{"formula": "Rh3Si2", "sg": "P-3m1, #164", "case": "-1% biaxial strain in the (0001) plane", "xc": "r2SCAN meta-GGA", "average DOS within approximately ±0.4 eV of the Fermi level [states/eV per atom]": 0.215}
{"formula": "TaAl", "sg": "P4/mmm", "case": "(110) surface, 11.9 Å film", "xc": "SCAN", "remark": "doubtful: it includes the strain energy of another functional's geometry", "E_surf [J/m2]": 2.31}
{"formula": "ScAg2Al", "sg": "Fm-3m", "case": "(110) surface, 6.9 Å film", "xc": "PET-OMat-S (machine-learned potential)", "E_surf [J/m2]": 1.09}
{"formula": "ordered In0.5Ga0.5N", "sg": "R-3m, #166", "case": "(11-20) surface plane, 4.7 Å slab", "xc": "DFT (PBE)", "remark": "doubtful: it includes the strain energy of another functional's geometry", "E_surf [J/m2]": 1.47}
{"formula": "zinc silicate", "sg": "I-42d, #122", "case": "tin replacing silicon, sublattice concentration 1/4", "xc": "DFT-LDA", "remark": "doubtful: it includes the strain energy of another functional's geometry", "energy of substitution [eV]": 4.99}
{"formula": "wurtz-stannite Li2CdSnS4", "xc": "DFT (PBEsol)", "atomic volume [Å³/atom]": 22.3, "experiment": "volume 22.48 Å³/atom (296 K, diffraction)"}
{"formula": "HfO2", "sg": "P42/nmc", "case": "(100) surface, 9.0 Å film", "xc": "RPBE", "remark": "doubtful: it includes the strain energy of another functional's geometry", "E_surf [J/m2]": 1.23}
{"formula": "ordered W0.25Mo0.75N", "sg": "P-3m1, #164", "case": "neutral missing tungsten atom, 32-atom cell, chemical potentials of the pure elements", "xc": "WC", "remark": "doubtful: it includes the strain energy of another functional's geometry", "energy of formation [eV]": -0.56}
{"formula": "ordered Si0.5Ge0.5", "sg": "Pmma, #51", "case": "neutral lithium interstitial, periodic cell with 32 atoms", "xc": "DFT (PBE)", "max. displacement of host atoms [Å]": 0.088}
{"formula": "NbRu2Al", "sg": "Fm-3m, #225", "case": "(1 1 0) surface plane, 8.7 Å slab", "xc": "DFT (PBE)", "average distance from each atom to its closest neighbor [Å]": 2.598, "slab thickness between the outermost nuclei [Å]": 6.753, "shortest interatomic contact [Å]": 2.541}
{"formula": "Na4HF3", "sg": "Pm-3m, #221", "xc": "PW91", "elastic-constant Debye temperature TD [K]": 474.0}
{"formula": "TiSSe", "case": "arsenic replacing sulfur in a sheet, sublattice concentration 1/12", "xc": "DFT (PBE)", "remark": "doubtful: it includes the strain energy of another functional's geometry", "energy of substitution [eV]": 2.09}
{"formula": "MnP-type zirconium monotelluride", "case": "(0 0 1) surface plane, 10.5 Å slab", "xc": "DFT (PBE)", "E_surf [J/m2]": 1.03}
{"formula": "C54 TiGe2", "sg": "Fddd", "case": "(100) surface, 6.3 Å film", "xc": "DFT (PBE)", "average distance from each atom to its closest neighbor [Å]": 2.567, "slab thickness between the outermost nuclei [Å]": 5.169, "shortest interatomic contact [Å]": 2.531}
{"formula": "BeCdHgSe3", "sg": "P3m1, #156", "xc": "r2SCAN meta-GGA", "calculated energy band gap [eV]": 0.65}
{"formula": "2H-molybdenum ditelluride", "xc": "rVV10", "calculated largest energy gap near the Fermi level [eV]": 0.686, "calculated HOMO-LUMO gap [eV]": 0.686, "experiment": "band gap 1.0 eV (single crystal, resistivity versus temperature)"}
{"formula": "ScInSi2O7", "sg": "C2", "xc": "DFT (PBE)", "conduction-band effective mass [m_0]": 0.53}
{"formula": "BiSbSTe2", "sg": "C2/m, #12", "case": "2D sheet, number of layers: 1", "xc": "PET-OMat-S+D3(BJ) (machine-learned potential)", "formation energy [eV/atom]": -0.20}
{"formula": "TiMoN2", "sg": "P3m1, #156", "xc": "DFT-LDA", "average DOS within approximately ±0.4 eV of the Fermi level [states/eV per atom]": 0.476, "maximum site-projected spin moment [μ_B]": 0.000}
{"formula": "Ga2AlP2Sb", "sg": "P3m1, #156", "case": "neutral antimony-on-aluminum antisite defect, 24-atom cell, chemical potentials of the pure elements", "xc": "DFT (PBEsol)", "remark": "doubtful", "energy of formation [eV]": 2.45}
{"formula": "ZrPdSn", "sg": "F-43m, #216", "xc": "DFT (PBE)", "remark": "doubtful: it includes the strain energy of another functional's geometry", "formation energy [eV/atom]": -0.74}
{"formula": "molybdenum disilicide", "sg": "Fmmm, #69", "case": "manganese replacing molybdenum, +0.75% biaxial strain in the (110) plane, 1/9 doping", "xc": "SevenNet-0 (machine-learned potential)", "energy of substitution [eV]": 0.82}
{"formula": "galena (lead sulphide)", "case": "(0 0 1) surface plane, 8.8 Å slab", "xc": "DFT (PBE)", "IP [eV]": 4.15, "experiment": "PbS (Fm-3m): ionisation energy 5 eV (photoemission threshold)"}
{"formula": "hcp Co", "sg": "P63/mmc", "case": "(0001) surface, 18.1 Å film", "xc": "DFT (PBEsol)", "average DOS within approximately ±0.2 eV of the Fermi level [states/eV per atom]": 0.876, "spin polarization near the Fermi level [%]": -65.14, "maximum site-projected spin moment [μ_B]": 1.827}